DFT results

Task: estimate the r2SCAN result for Ho7Co4InGe12 (space group P4/m).
Answer: unscreened Drude plasma energy 2.47 eV, lowest bare plasma energy over all polarisations 1.65 eV, lowest volume plasmon energy Ep 16.43 eV, αs (opaque sample) 47 %, luminous transmittance of a 10 nm thick film 21 % and bandwidth of hyperbolic dispersion 0.00 eV

Task: estimate the r²SCAN + spin-orbit coupling result for TlCuZrS₃ (space group Cmcm, #63).
Answer: valence-band spin splitting 0.00 meV, spin-splitting parameter α of the valence band 0.00 eV Å, spin splitting of the conduction band 0.00 meV and conduction-band spin-splitting constant α 0.00 eV Å

Q: What does r2SCAN give for TiCuAs2 (space group P4/nmm)?
A: The mean atomic volume is 15.6 Å³/atom.

Q: What does r2SCAN give for Au₃Cd (space group I4/mmm, #139)?
A: The mean atomic volume is 18.0 Å³/atom.
In experiments on Au3Cd (P4/mmm), the volume is 17.46 Å³/atom (diffraction).